crystal & symmetry & case & functional & remark & result & observed \\
\hline
MoWS$_{4}$ & P$\bar{6}$m2, hexagonal & - & PBE+D3(BJ) & - & shear modulus (Hill average) 47.64 GPa; Young's modulus (Hill average) 114.6 GPa; elastic constant C11 243.0 GPa; elastic constant C12 54.39 GPa; elastic constant C13 10.92 GPa; elastic constant C33 66.29 GPa & - \\
Bi$_{2}$Te$_{2}$Se & R$\bar{3}$m, rhombohedral & 2D slab, number of layers: 1 & PBE+D3(BJ) & - & mean distance to the nearest neighbour 3.051 Å; height between the outermost atoms 7.275 Å; lattice constant a 4.271 Å & - \\
(10$\bar{1}$0) hexagonal ditantalum nitride surface & P$\bar{3}$1m, trigonal & film thickness 13.7 Å & DFT-PBEsol & - & mean distance to the nearest neighbour 2.106 Å; distance between the film's outermost nuclei 12.14 Å; shortest distance between two atoms 1.997 Å & - \\
SnGe$_{2}$SiO$_{8}$ & Pm, monoclinic & - & DFT-r2SCAN & - & volume 9.6 Å³ per atom & - \\
Bi4O4TeSe & Cmmm & - & MACE-MPA-0 (machine-learned potential) & - & bulk modulus 86 GPa & - \\
Al$_{3}$CuAg & P3m1, trigonal & - & DFT-r2SCAN & - & volume 16.1 Å³ per atom & - \\
InGaSSe & Cm & Sb substituting for S, 1 in 9 & PBE+D3(BJ) & doubtful & substitution energy 2.14 eV & - \\
yttrium niobate & P2/c, monoclinic & - & DFT (LDA) & - & calculated smallest direct gap 3.688 eV & YNbO4 (C2/c): band gap 4.4 eV (transmittance) \\
Ti$_{2}$NbSr$_{3}$O$_{9}$ & P4/mmm, tetragonal & $\mathrm{La_{Sr}}$ defect (site 1 of 2), 1 in every 6 substituted & DFT-PBE & - & lattice constant a 3.989 Å; lattice constant c 11.95 Å; mean distance from the doped site to its 12 nearest neighbours 2.781 Å; change in volume per atom 0.025 % & - \\
(11$\bar{2}$0) RuZrN$_{2}$ surface & R$\bar{3}$m, rhombohedral & film thickness 8.3 Å & DFT-PBE & - & surface energy 2.76 J/m² & - \\
NbZrCN & P4/mmm, tetragonal & - & rSCAN & doubtful: it includes the strain energy of another functional's geometry & formation energy -1.19 eV per atom & - \\
W3Se5S & - & sheet & DFT-HSE06 & doubtful: it includes the strain energy of another functional's geometry & energy of mixing from WS2 and WSe2 as such sheets 0.582 meV/atom & - \\
InBSb2 & P-4m2 & - & revTPSS & - & density of states within about 0.4 eV of the Fermi level 0.157 states/eV per atom & - \\
WSeTe & - & neutral Te vacancy in a sheet, 36-atom cell & rev-vdW-DF2 & doubtful & electron affinity 4.48 eV & - \\
ZnCdO$_{2}$ & Pmc2$_{1}$, orthorhombic & - & DFT (LDA) & - & formation energy -1.47 eV per atom & - \\
Ge$_{2}$SSe & P2$_{1}$/m, monoclinic & 2D slab, N = 4 layers & DFT-r2SCAN & - & mean electron effective mass 1.81 electron masses & - \\
Zn$_{2}$Ni$_{2}$SbAs & P4mm, tetragonal & $\mathrm{P_{As}}$ defect, 1 in every 4 substituted & DFT-r2SCAN & doubtful: it includes the strain energy of another functional's geometry & substitution energy -0.30 eV & - \\
FeCdBr$_{4}$ & C2/m, monoclinic & 2D slab, N = 2 layers & rVV10 & - & mean distance to the nearest neighbour 2.691 Å; height between the outermost atoms 9.341 Å; mean spacing of the layers 6.208 Å & - \\
Mo$_{3}$WN$_{4}$ & P$\bar{6}$m2, hexagonal & $\mathrm{Va_{N}}^{×}$ defect (next to 3 Mo and 3 W), 32-atom supercell, elemental reference states & DFT (LDA) & doubtful: it includes the strain energy of another functional's geometry & formation energy 2.96 eV & - \\
(110) TaTiVC$_{3}$ surface & I4mm, tetragonal & film thickness 4.3 Å & DFT-PBEsol & - & density of states within about 0.2 eV of the Fermi level 0.459 states/eV per atom & - \\
CaFeCoAs2 & I-4m2 & - & DFT-PBE & - & volume 16.9 Å³ per atom & - \\
magnesium metasilicate & C2/m, monoclinic & $\mathrm{Al_{Si}}$ defect, with 25% aluminum & rev-vdW-DF2 & - & net spin moment of the cell 1 μB; largest spin moment on one atom 0.398 μB & - \\
rock-salt LaTe & Fm-3m & (001) surface, 19.5 Å film & RPBE & - & calculated band gap 0.00 eV & bulk LaTe (NaCl type, Fm-3m): band gap 0 eV (a metal, no gap) \\
CoLiAs & P4/nmm, tetragonal & - & WC & - & density of states within about 0.4 eV of the Fermi level 0.660 states/eV per atom & - \\
(001) CoIrGeSi surface & P2$_{1}$, monoclinic & film thickness 9.6 Å & DFT-PBEsol & - & work function 4.56 eV & - \\
Cd2HgZnS4 & P3m1 & - & DFT-PBEsol & - & lattice constant a 4.039 Å; lattice constant c 13.32 Å & - \\
1T-titanium ditelluride & P$\bar{3}$m1, trigonal & 2D slab, N = 2 layers & PBE+D3(BJ) & - & work function 4.82 eV & TiTe2 (1T-CdI2 type, P-3m1): work function 5.5 eV ((001) face, very-low-energy electron diffraction) \\
PtNiGe2 & Pmc21 & - & DFT-PBE & - & formation energy -0.38 eV per atom & - \\
MoTaS$_{4}$ & P$\bar{3}$m1, trigonal & $\mathrm{P_{S}}$ defect (site 1 of 4), 1 in every 24 substituted & PBE+D3(BJ) & - & lattice constant a 3.228 Å; lattice constant c 23.92 Å; mean distance from the doped site to its 3 nearest neighbours 2.456 Å; change in volume per atom -0.218 % & - \\
AgTeSe$_{2}$ & I4/mmm, tetragonal & - & DFT-PBE & - & density 6.814 g/cm³; mean distance to the nearest neighbour 2.830 Å; lattice constant a 5.820 Å; lattice constant c 5.660 Å; mean distance from Te to its 6 nearest neighbours 2.884 Å; mean distance from Se to its 6 nearest neighbours 2.884 Å & - \\
cubic gallium nitride & - & - & WC & - & calculated band gap 1.56 eV & band gap 3.3 eV (zincblende, 0 K) \\
Si7Ge & P-43m & - & WC & doubtful: it includes the strain energy of another functional's geometry & energy of mixing from Ge and Si in the Fd-3m structure 5.222 meV/atom & - \\